We ran r2SCAN on AgGa [P-6m2, hexagonal] and found that its average volume per atom is 17 Å³/atom. Experiment gives AgGa (Pm-3m) a volume of 15.94 Å³/atom (diffraction).

When NaTlS2 [R-3m, rhombohedral] is calculated with PBEsol, the average volume per atom is 22 Å³/atom.

When ScInN2 [P4/mmm] (1 + 1 superlattice) is calculated with PET-OMat-S (machine-learned potential), the average volume per atom is 12 Å³/atom.

We ran rSCAN on TiWN2 [P-6m2, hexagonal] and found that its average volume per atom is 10 Å³/atom.

When LaCl3 [Fm-3m, cubic] is calculated with SCAN, the average volume per atom is 22 Å³/atom.

We ran PW91 on zinc blende ZnS (uniaxial strain ∥ [111]: -1.6%) and found that its average volume per atom is 20 Å³/atom. Experimentally, unstrained ZnS (F-43m) has a volume of 19.84 Å³/atom (diffraction).

When Pt2Ga3 [P-3m1, trigonal] is calculated with PET-OMAD-S (machine-learned potential), the average volume per atom is 16 Å³/atom. When it is measured, the volume is 15.95 Å³/atom (diffraction).

We ran MACE-MPA-0 (machine-learned potential) on hcp Y [P63/mmc, hexagonal] ((11-20) biaxial strain, ε = -1.5%) and found that its average volume per atom is 32 Å³/atom. As measured, unstrained Y (P63/mmc) has a volume of 33.79 Å³/atom (diffraction).

We ran optB88-vdW on Ruddlesden-Popper Ba2SnO4 [I4/mmm, tetragonal] (uniaxial strain ∥ [001]: +0.8%) and found that its average volume per atom is 17 Å³/atom. Experimentally, unstrained Ba2SnO4 (I4/mmm) has a volume of 16.17 Å³/atom (diffraction).

When Al (uniaxial strain ∥ [110]: -1%) is calculated with RPBE, the average volume per atom is 17 Å³/atom. When unstrained Al (Fm-3m) is measured, the volume is 16.41 Å³/atom (diffraction).

When BN [P63/mmc, hexagonal] is calculated with PBE+rVV10L, the average volume per atom is 5 Å³/atom. In experiments on BN (F-43m), the volume is 5.91 Å³/atom (diffraction).

We ran PBEsol on WTiCSi [Pmm2] and found that its average volume per atom is 13 Å³/atom.

When TaZr2NbN4 [P-6m2, hexagonal] is calculated with LDA, the average volume per atom is 11 Å³/atom.

When CuLaO2 [C2/m, monoclinic] is calculated with r2SCAN, the average volume per atom is 18 Å³/atom. Experiment gives CuLaO2 (R-3m) a volume of 18.10 Å³/atom (diffraction).

We ran PBEsol on Hf2MoC2N [I4mm, tetragonal] and found that its average volume per atom is 11 Å³/atom.

We ran PBEsol on AgAlS2 [P3m1, trigonal] (uniaxial strain ∥ [0001]: -0.75%) and found that its average volume per atom is 18 Å³/atom. In experiments on unstrained AgAlS2 (P3m1), the volume is 18.14 Å³/atom (diffraction).

We ran optB86b-vdW on face-centered cubic Ti ((111) biaxial strain, ε = +1.6%) and found that its average volume per atom is 17 Å³/atom. Experiment gives unstrained Ti (P63/mmc) a volume of 17.64 Å³/atom (diffraction).

We ran r2SCAN on AgAu3 [P-3m1, trigonal] and found that its average volume per atom is 17 Å³/atom.

We ran GFN1-xTB (tight binding) on InGaAlP3 [P3m1, trigonal] (uniaxial strain ∥ [0001]: +1.6%) and found that its average volume per atom is 23 Å³/atom.

When SiPt [Pmma, orthorhombic] is calculated with PBE, the average volume per atom is 15 Å³/atom. As measured, SiPt (Pnma) has a volume of 14.79 Å³/atom (diffraction).

When ZnSiN2 [R3m, rhombohedral] ((11-20) biaxial strain, ε = +3%) is calculated with PET-OMAD-S (machine-learned potential), the average volume per atom is 11 Å³/atom.

When rock salt InN is calculated with PET-OMAD-S (machine-learned potential), the average volume per atom is 13 Å³/atom. Experiment gives InN (P63mc) a volume of 15.39 Å³/atom (diffraction).

When CuNiAl2 [Fm-3m, cubic] is calculated with PBEsol, the average volume per atom is 12 Å³/atom.

When zinc-blende ZnSe [F-43m] (+1.5% biaxial strain in the (001) plane) is calculated with PBE, the average volume per atom is 24 Å³/atom. Measurements on unstrained ZnSe (F-43m) find a volume of 22.76 Å³/atom (diffraction).